Simulation summary

compound & symmetry & case & experimental value & theory & remark & result \\
\hline
Bi2 In2 O1 S5 & No. 1 & -2.25% biaxial strain in the (010) plane, other dimensions held & - & DD-PBE0 & - & theoretical band gap 1.9 eV \\
Ge3 Y1 & No. 63 & +2% uniaxial strain along [010] & - & HSE06 & - & near-Fermi-level density of states (DOS, window half-width ≈ 0.2 eV) 0.247 states/eV per atom; strain energy per atom 3.131 meV/atom; longitudinal stress in uniaxial tension (+) or compression (−) 2.496 GPa \\
Au1 Ba2 O4 & No. 139 & - & - & PBEsol & - & formation energy per atom -1.7 eV atom⁻¹ \\
ScNiF6 & R-3 & at 6 GPa & - & r2SCAN+rVV10 & - & volume 11 A^3/atom \\
RhNi2Al3 & P4/mmm & - & - & vdW-DF-C09 & - & formation energy per atom -0.8 eV atom⁻¹ \\
Hf3 O8 Sn1 & No. 121 & +1.2% biaxial strain in the (001) plane & - & r2SCAN & - & volume 11 A^3/atom \\
hcp titanium & - & - & volume = 17.64 Å³/atom (diffraction) & r2SCAN & - & volume 17 A^3/atom \\
Ba1 Cd1 O6 Se2 & No. 148 & - & - & SCAN+rVV10 & - & hole effective mass (harmonic mean over directions) 2.667 m_e \\
Al1 As2 Ga1 In1 Sb1 & No. 8 & - & - & r2SCAN & - & volume 27 A^3/atom \\
Ge4 Ta1 V1 & No. 12 & at 10 GPa & - & HSE06 & - & near-Fermi-level density of states (DOS, window half-width ≈ 0.2 eV) 0.264 states/eV per atom \\
Hg4 Na4 Se3 Te1 & No. 8 & - & - & HSE06 & - & theoretical band gap 2.0 eV \\
Ag1 O2 Y1 & No. 194 & at 12 GPa & - & HSE06 & - & theoretical band gap 4.1 eV \\
Sn3Pb3S2Se4 & C2 & +0.5% biaxial strain in the (010) plane & - & PBEsol & without LO-TO splitting & highest optical phonon frequency at Γ 194 1/cm \\
Co3 Ni2 Pd1 & No. 187 & - & - & HISS & doubtful: the run may have ended in a false, metastable or unconverged electronic or spin state & magnetization M 1.3 μB/atom \\
Hf1 Mo1 Ni1 Ti1 & No. 99 & - & - & PET-OMat-S (machine-learned potential) & - & volume 16 A^3/atom \\
Hf2PdAg3 & P4mm & - & - & r2SCAN & - & ρ 12.13 g/cm^3; mean nearest-neighbour (NN) spacing 2.832 angstrom; a 3.497 angstrom; unit-cell edge length c 8.814 angstrom; Ag-site bond length averaged over the 10 nearest neighbours 2.897 angstrom \\